DFT results

PBE run on hexagonal LiAlPBr (P63mc, hexagonal), lattice parameters set to LiAlPCl values finished: calculated band gap = 0.00 eV
PBE+D3 run on Cu3PSe4 (Pmn21), +0.5% biaxial strain in the (100) plane finished: calculated smallest direct gap = 0.194 eV [measured: unstrained Cu3PSe4 (Pmn21): band gap = 1.35 eV (optical band gap)]
PBEsol run on tantalum sulfide (TaS2), atomically thin sheet, ε_biax = +2% in plane finished: lowest optical phonon at the zone centre (negative if imaginary) = 216.5 cm⁻¹
PBEsol run on orthorhombic BaCaNI (Pmm2, orthorhombic), external pressure of 1 GPa finished: longest distance from N to its first shell of neighbours = 2.516 Å, change in volume = -3.053 %
PBE run on rhombohedral Tl3AsSe3 (R3m, rhombohedral), biaxially strained by +2% in the (10-10) plane, cell otherwise fixed finished: energy relative to the unstrained cell = 1.813 meV/atom, mean in-plane stress, positive in tension = 0.429 GPa
r2SCAN run on hcp Cd (P63/mmc) finished: density of states within about 0.2 eV of the Fermi level = 0.200 states/eV per atom, mean Fermi velocity = 15.14 10⁵ m/s
PET-OMAD-S (machine-learned potential) run on monoclinic SnGe2Si3N8 (Pm, monoclinic), under biaxial strain of +1.2% in the (001) plane finished: energy relative to the unstrained cell = 3.059 meV/atom, mean in-plane stress, positive in tension = 3.296 GPa
SevenNet-0 (machine-learned potential) run on monoclinic Si2GeP4 (P21/m, monoclinic) finished: volume = 22.4 Å³/atom
PBE run on trigonal aluminum indium nitride (AlIn2N3) (P-3m1, trigonal) finished: calculated band gap = 0.92 eV
PBE run on tetragonal niobium phosphide (NbP) (I41md, tetragonal), under biaxial strain of -3% in the (001) plane finished: energy relative to the unstrained cell = 34.19 meV/atom, mean in-plane stress, positive in tension = -11.44 GPa
LDA run on hafnium tin sulfide (HfSn3S8), atomically thin sheet finished: electron affinity = 6.14 eV
r2SCAN run on tetragonal RbMg2AsSe (I-4m2, tetragonal) finished: lowest optical phonon at the zone centre (negative if imaginary) = 35.41 cm⁻¹